Compound; Symmetry; System; Functional; Remark; Magnetization M [Bohr magnetons per atom]; expt.
GaFeVC; P63mc; -; DFT (PBEsol); -; 0.4; -
K2Pd2CoS4; Fmmm; spins alternating (100) planes; DFT (PBEsol); -; 0.0; -
Pt2VNiGe2; P-4m2; -; PBEsol+SOC; -; 0.3; -
ZnFe2Sc2; Immm; -; DFT (PBEsol); -; 0.3; -
SnFe3; P63/mmc; +1% uniaxial deformation along [1-100]; HISS; doubtful: the cells may be in different spin or electronic states, so their differences needn't come from the stated change; 2.1; SnFe3 (P63/mmc): net moment 1.7 μB/atom (at 2 K, by SQUID magnetometry, on a single crystal)
WFeO4Cl; Pmmn; 90° spiral magnetic order; HSE06 hybrid DFT; -; 0.0; -
Zn4IrMn; C2/m; -; DFT (PBEsol); -; 0.0; -
triple perovskite Nb2CoBa3O9; -; -; DFT (PBEsol); -; 0.2; saturation moment per atom 0.1 μB (powder, in a saturating field, 0.5 K, SQUID magnetometry)
NiTi2F9; P-3m1; -; WC; -; 0.2; -
Mn2Ru5Co; P3m1; -; DFT (PBEsol); -; 0.1; -
H4FeNBr3; P63; -; DFT (PBEsol); -; 0.4; -
Mn2Fe3; I4/mmm; -; DFT (PBEsol); -; 1.6; -